Ag4Cd8Tl4S15Cl (Cm) was studied in r2SCAN, where its lattice constant a equals 25.05 Å, its b equals 8.393 Å and its c equals 8.373 Å. YGa2AlN4 (Pmm2) was studied in r2SCAN, where its lattice constant a equals 3.293 Å, its b equals 6.864 Å and its c equals 4.433 Å. MnGa (R-3m) was studied in r2SCAN, where its lattice constant a equals 12.68 Å and its c equals 7.971 Å. Experiment gives it a = 12.605, c = 8.042 Å (single crystal, single-crystal X-ray diffraction). Within r2SCAN, substitutional Sn on the In site (Sn_In) in In2GeSiO7 (Cm) (1 out of 6) is found to have a lattice constant a of 6.771 Å, a b of 8.716 Å, a c of 4.814 Å, an average bond length at the dopant site (6 nearest neighbors) of 2.087 Å and a per-atom volume change ΔV/V0 of 0.956 %. F substituting for O in FrAsTeO6 (P312) (1 in 18) was studied in HSE06, where its lattice constant a equals 5.084 Å, its c equals 7.030 Å and its per-atom volume change ΔV/V0 equals 2.712 %. Within r2SCAN, substitutional Ge on the Al site (Ge_Al) in LaGaAl (P63/mmc) (1 out of 8) is found to have a lattice constant a of 4.339 Å, a c of 9.017 Å, an average bond length at the dopant site (3 nearest neighbors) of 2.538 Å and a per-atom volume change ΔV/V0 of -0.870 %. Within r2SCAN, substitutional P on the Se site (P_Se) (6-fold site) in Ba3MgY3Se8 (R-3m) (1 out of 16) is found to have a lattice constant a of 8.399 Å, a c of 22.34 Å, an average bond length at the dopant site (6 nearest neighbors) of 2.986 Å and a per-atom volume change ΔV/V0 of 0.113 %. Within r2SCAN, substitutional Cs on the K site (Cs_K) (site 2 of 3) in K3NaCu2P2 (Pm) (1 out of 12) is found to have a lattice constant a of 6.175 Å, a b of 5.552 Å, a c of 6.101 Å, an average bond length at the dopant site (15 nearest neighbors) of 3.574 Å and a per-atom volume change ΔV/V0 of 3.040 %. Al substituting for Fe in ZrFeCo4 (F-43m) (1 in 4) was studied in r2SCAN, where its lattice constant a equals 6.753 Å, its average bond length at the dopant site (16 nearest neighbors) equals 2.836 Å and its per-atom volume change ΔV/V0 equals 0.729 %. NbRuPt2 (P4/mmm) was studied in r2SCAN, where its lattice constant a equals 3.863 Å and its c equals 4.058 Å. YScSn (P4/nmm) was studied in r2SCAN, where its lattice constant a equals 4.418 Å and its c equals 8.155 Å. Substitutional Ti on the Ca site (Ti_Ca) in calcium monoaluminate (P21/m) (1 out of 4) was studied in HSE06, where its lattice constant a equals 5.532 Å, its b equals 3.746 Å, its c equals 6.991 Å, its average bond length at the dopant site (7 nearest neighbors) equals 2.363 Å and its per-atom volume change ΔV/V0 equals -1.617 %.